Computed values

According to PET-OMat-S (machine-learned potential), Co2PtNi (Cmmm) (uniaxially strained by -1.5% along [001]) has a strain-induced change in total energy of 2.710 meV atom⁻¹ and a uniaxial stress σ (positive in tension) of -4.918 GPa.

According to DFT-PBEsol, In3GaAl2As6 (P3m1) (cell parameters taken from In3GaAl2P6) has an electron effective mass m* of 0.08 m_e.

At the DFT (LDA) level, 4H-Au (P6_3/mmc) shows an atomic volume of 16.6 Å^3/atom. Experiment gives Au (Fm-3m) a volume of 16.96 Å³/atom (diffraction).

According to DFT (LDA), SnO (Pmn2_1) has an electron effective mass m* of 0.29 m_e.

At the DFT-PBE level, SrCo4C (Pnma) shows an atomic volume of 13.1 Å^3/atom.

At the PET-OMAD-S (machine-learned potential) level, B2 CoAl (Pm-3m) (6 GPa) shows an atomic volume of 10.9 Å^3/atom.

At the DFT (LDA) level, ordered Mg0.25Cd0.75S0.5Se0.5 (Amm2) (cell parameters taken from MgZn3S2Se2) shows a calculated energy band gap of 1.20 eV.

At the DFT-PBE level, Rb2SnBr3I3 (Fmm2) (cell parameters taken from Cs2SnBr3I3) (remark: doubtful) shows a mean distance to the closest neighbouring atom of 3.056 Å.

According to PET-OMat-S (machine-learned potential), MnB2 (P6/mmm) (+0.75% isotropic strain within the (0001) plane) has an atomic volume of 7.6 Å^3/atom. In the lab, unstrained MnB2 (P6/mmm) shows a volume of 7.92 Å³/atom (diffraction).

According to vdW-DF, FeSi (P6_3/mmc) (starting from the NiAs-type structure) has a calculated energy band gap of 0.00 eV. Experimentally, FeSi (cubic) has a band gap of 0.06 eV (approximate, at or below 100 K; gap disappears on warming).

According to DFT-PBE, YV8Ni4 (I4/mmm) has an atomic volume of 13.9 Å^3/atom.

According to DFT-PBEsol, ordered Hf0.75Ti0.25N (P2_1/m) (-1.2% isotropic strain within the (100) plane) has an atomic volume of 10.7 Å^3/atom.

At the SCAN level, CoPd (Pmm2) (no spin) (remark: doubtful: it includes the strain energy of another functional's geometry) shows an E − E(FM start) of 903.5 meV per Co atom.

At the revPBE level, cubic perovskite BaZrO3 (remark: doubtful: it includes the strain energy of another functional's geometry) shows a formation energy per atom of -3.10 eV/atom. Measurements on it find a formation enthalpy of -1779 kJ/mol (cubic perovskite, powder, 298.15 K, bomb calorimetry).

At the DFT-PBE level, TaMo (Cmmm) (+0.8% isotropic strain within the (001) plane) shows an atomic volume of 17.0 Å^3/atom.

At the DFT-PBE level, RbAuBr3 (C2/m) (remark: doubtful) shows a calculated energy band gap of 0.70 eV.

According to PBE+D3(BJ), Hf2ZrSe6 (P-3m1) has an a of 3.725 Å, a c-axis length of 18.20 Å, a theoretical density of 7.000 g/cm3 and a mean distance to the closest neighbouring atom of 2.675 Å.

At the PET-MAD-S 1.6 (machine-learned potential) level, BeCd4Zn3Te8 (Pm) shows a G_Hill of 17.48 GPa and a Hill-averaged Young's modulus of 46.13 GPa.

According to DFT-PBE, NiCo2Al6 (P4/mmm) (at 4 GPa) has an a of 4.082 Å, a c-axis length of 7.884 Å, a theoretical density of 4.279 g/cm3 and a mean distance to the closest neighbouring atom of 2.420 Å.

At the rev-vdW-DF2 level, Pb2InVO6 (Pmm2) shows an atomic volume of 14.7 Å^3/atom.

According to SevenNet-l3i5 (machine-learned potential), ordered Ta0.5Nb0.5O2 (Cmmm) has a G_Hill of 69.47 GPa, a Hill-averaged Young's modulus of 188.7 GPa, a Poisson's ratio νH in the Hill approximation of 0.358, a polycrystalline longitudinal sound velocity of 6.396 km s⁻¹, a polycrystalline transverse sound velocity of 3.009 km s⁻¹ and a Debye temperature from elastic constants of 438.1 K.

At the MACE-MPA-0 (machine-learned potential) level, ordered Ga0.5Al0.5As (P3m1) shows an atomic volume of 23.6 Å^3/atom.

According to DFT-PBEsol, 8H-ZnS (P6_3mc) (+2% biaxial (0001) strain at constant perpendicular cell length) has a mean distance to the closest neighbouring atom of 2.342 Å, a shortest bond length from S to its first coordination sphere of 2.340 Å and a longest S bond length in the first coordination shell of 2.356 Å.

At the PET-MAD-S 1.6 (machine-learned potential) level, K3ZnH5 (I4/mcm) (+1.5% biaxial (001) strain at constant perpendicular cell length) shows a strain-induced change in total energy of 0.922 meV atom⁻¹ and a half-trace of the in-plane stress tensor (compression negative) of 0.557 GPa.